First-principles data

CsMn2P2 [I4/mmm], spins alternating (001) planes | LDA | mean density of states in a window of roughly ±0.4 eV centred on E_F 0.646 states/eV per atom | max. atomic spin moment m_s 1.989 μ_B [experiment: CsMn2P2 (I4/mmm): ordered moment = 2.94 μB (for Mn, 3.5 K, neutron powder diffraction)]